Simulation summary

formula; symmetry; system; functional; remark; calculated band gap [eV]; measured
Cd2PbS3; Imm2; -; DFT-PBE; -; 1.96; -
AuPd4Zn2Zr; R-3m; -; DFT (LDA); -; 0.00; -
W2Ti2S3Se5; P3m1; -; DFT-PBE; -; 0.00; -
marcasite FeTe2; Pnnm; -; DFT-PBE; doubtful: the gap is so narrow that the bands may be crossed or inverted; 0.04; band gap 0.35 eV (electrical transport)
ordered Mg0.5Zn0.5O; C2/m; -2.4% uniaxial strain along [100]; HSE06@PBE; -; 4.11; Mg0.5Zn0.5O (alloy): band gap 4.5 eV (film)
MgCdW2O8; P2; on the lattice of MgZnW2O8; optB88-vdW; -; 3.05; -
ordered Al3Si0.5Ge0.5; P-6m2; +1.5% uniaxial strain along [1-100]; PBE+D3(BJ); -; 0.00; -
α-CsSnI3; Pm-3m; +2.4% uniaxial strain along [111], other dimensions held; DFT-PBEsol; -; 0.24; -
α-quartz BeF2; P3121; +0.75% biaxial strain in the (0001) plane; GW (G₀W₀@PBE); -; 12.94; -
AgBr; -; isolated sheet; DFT-PBEsol; -; 1.75; -
BaMn2SnO6; P4/mmm; -; DFT-r2SCAN; -; 0.00; -
InGa3N4; P-4m2; -; DFT-PBEsol; -; 0.86; In0.25Ga0.75N (alloy, wurtzite, P63mc): band gap 2.71 eV (film, spectroscopic ellipsometry)
Ni3Pd; P4/mmm; -2.4% uniaxial strain along [110]; AM05; -; 0.00; -
ordered CdSe0.5Te0.5; P3m1; -; PBE+D3(BJ); -; 0.26; -
InOH; Fddd; -; BLYP; -; 1.87; -
Bi4PbTe7; P-3m1; -; vdW-DF-cx; -; 0.36; band gap 0.2 eV
N4PSc4Ti; Cm; -4.5% biaxial strain in the (100) plane; DFT-PBEsol; -; 0.00; -
ordered In1.5Ga0.5O3; R3; -2.4% biaxial strain in the (0001) plane; GW (G₀W₀@PBE); -; 2.96; -
Mn3NPt; R-3m; -; DFT-r2SCAN; -; 0.00; -
P2Te4Ti3Zr; -; isolated sheet, +3% biaxial strain in its plane; DFT-PBE; -; 0.00; -
As2Cl2InTa; Pm; -1.6% biaxial strain in the (001) plane; r2SCAN+rVV10; -; 0.00; -
B4Fe2Mo; Immm; +2.25% biaxial strain in the (100) plane; DFT-PBE; -; 0.00; -
Ag3Ba2LaO6; P4/mmm; +4.5% biaxial strain in the (110) plane, other dimensions held; DFT-PBEsol; -; 0.00; -
BiLa2O6Ti; R3; at 4 GPa; DFT-r2SCAN; -; 0.37; -